First-principles data

| Crystal | Symmetry | System | experiment | Functional | Remark | Result |
|---|---|---|---|---|---|---|
| hcp La | P63/mmc | at 2 GPa | - | GGA-PBE | - | DOS near E$_F$ (about ±0.2 eV) 1.859 states/eV per atom |
| ZnGa$_2$ | Fm$\bar{3}$m | - | - | LDA | - | DOS near E$_F$ (about ±0.2 eV) 0.323 states/eV per atom |
| Nb$_3$Ag | Pm$\bar{3}$m | at the lattice parameters of W$_3$Ag | - | PBE+SOC | - | DOS near E$_F$ (about ±0.2 eV) 1.138 states/eV per atom; ⟨v$_F$⟩ 4.264 10⁵ m/s |
| fcc Ir | Fm$\bar{3}$m | (001)-plane biaxial strain: -1.5% | Ir (Fm-3m): product of resistivity and mean free path = 3.8 10⁻¹⁶ Ω m² (film, 295 K, by Fuchs' model, Fuchs-Sondheimer fit of resistivity against thickness) | optB88-vdW | - | DOS near E$_F$ (about ±0.2 eV) 0.946 states/eV per atom; ⟨v$_F$⟩ 7.823 10⁵ m/s; directionally averaged bare plasma frequency 10.63 eV; ω$_p$ (basal plane) 10.55 eV; ω$_p$ ∥ c 10.79 eV; ρ × λ (directional average) 3.666 10⁻¹⁶ Ω m² |
| Pt$_2$Si | I4/mmm | P = 7.5 GPa | - | r²SCAN+SOC | - | DOS near E$_F$ (about ±0.2 eV) 0.253 states/eV per atom; ⟨v$_F$⟩ 9.777 10⁵ m/s |
| beta1-Ni$_3$Si | - | +0.8% strain applied along the [111] axis | - | GGA-PBEsol | doubtful | DOS near E$_F$ (about ±0.2 eV) 0.459 states/eV per atom |
| NbMoCN | P3m1 | - | - | r²SCAN | - | DOS near E$_F$ (about ±0.2 eV) 0.292 states/eV per atom; ⟨v$_F$⟩ 3.446 10⁵ m/s; isotropic shear modulus μ (Hill approximation) 198.2 GPa; Hill Young's modulus E$_H$ 495.2 GPa; C$_{11}$ 506.1 GPa; C$_{12}$ 231.2 GPa |
| face-centered cubic Au | - | - | - | MS2 | - | DOS near E$_F$ (about ±0.2 eV) 0.280 states/eV per atom; ⟨v$_F$⟩ 13.55 10⁵ m/s |